Simulation summary

Formula; Space group; System; Method; Atomic volume [Å3/atom]; measured
AlB3N4; Imm2; -; PBE+D3(BJ); 9.9; -
HfTi3Si4; Pm; +3% [010] uniaxial strain; PET-OMat-S (machine-learned potential); 15.7; -
ZnGeN2; P21/c; +0.75% biaxial strain in the (001) plane; MACE-MPA-0 (machine-learned potential); 12.6; unstrained ZnGeN2 (Pna21): volume 11.40 Å³/atom (diffraction)
Al2InGaO6; R3; at p = 4 GPa; PBEsol; 9.6; -
CoAg; P-6m2; -1% biaxial strain in the (11-20) plane; PBEsol; 13.6; -
CoAl2; P-3m1; -; revPBE; 14.0; -
CrNbN2; R-3m; at p = 15 GPa; SevenNet-l3i5 (machine-learned potential); 9.2; -
TaNbMo2P4; Amm2; under biaxial strain of +1.5% in the (001) plane; r²SCAN; 15.4; -
TiSiO4; P6_3; -; SevenNet-0 (machine-learned potential); 20.9; -
KScTi2O6; Pmm2; -; PBEsol; 12.3; -
In2GaPAs2; Imm2; -; PET-MAD-S 1.6 (machine-learned potential); 25.6; -
Nb2O5; P2/m; -; SevenNet-0 (machine-learned potential); 14.4; Nb2O5 (C2/c): volume 11.91 Å³/atom (diffraction)
Cu2SSe; P3m1; -0.75% biaxial strain in the (0001) plane; PBEsol; 17.4; -
Al3P2As; P-3m1; -; r²SCAN; 16.7; -
kappa-Fe3AlC; Pm-3m; -; MACE-MPA-0 (machine-learned potential); 10.5; -
In3GaN3As; P3m1; -; GFN1-xTB (tight binding); 17.9; -
Al8O8TeSe3; C2/m; at p = 7.5 GPa; PET-OMAD-S (machine-learned potential); 14.6; -
Ti2SnO6; C2; -; PBEsol; 18.8; -
B20 RuSi; -; -3% [111] uniaxial strain; PET-OMat-S (machine-learned potential); 13.1; -
α-AgF2; -; under biaxial strain of +2% in the (001) plane; r2SCAN+D3(BJ); 13.8; unstrained AgF2 (Pbca): volume 13.59 Å³/atom (diffraction)
HfSSe; P3m1; -; PBE+D3(BJ); 22.9; -
B2 NiMn; Pm-3m; at 20 GPa; PBEsol; 10.8; NiMn (Pm-3m) at ambient pressure: volume 13.23 Å³/atom (diffraction)
Pd3Ni5; Pm; -; SevenNet-0 (machine-learned potential); 12.8; -
Si2GeSn; P-4m2; -; GFN1-xTB (tight binding); 24.9; -